Calculated properties

[PET-OMat (a learned potential that was trained on PBE), at its own relaxed structure and not DFT's] fluorite calcium difluoride: formation energy = -3.92 eV per atom; vs experiment: formation enthalpy = -1219.6 kJ/mol, or -4.2134 eV/atom (fluorite, 298 K)
[vdW-DF2] wolframite-type ferrous tungstate: calculated band gap = 0.00 eV
[r²SCAN] tetragonal AGS: static dielectric constant = 9.0; vs experiment: static permittivity = 8.41 (average over crystal directions)
[PBE0] CsTa3O6(SeO3)2 [P-3m1]: calculated least direct gap = 4.97 eV
[revPBE] molybdenum germanide (Mo5Ge3) [P6_3/mcm]: volume = 15.6 Å³ per atom
[PBE+D3] orthorhombic cobalt monophosphide: magnetic moment = 0.00 μB per atom
[revPBE+D3] skutterudite CeFe4P12: elastic constant C33 = 402 GPa, elastic constant C44 = 140 GPa, elastic constant C66 = 140 GPa
[BEEF-vdW] gamma-dinickel orthosilicate (remark: in its own antiferromagnetic order): magnetic moment = 0.00 μB per atom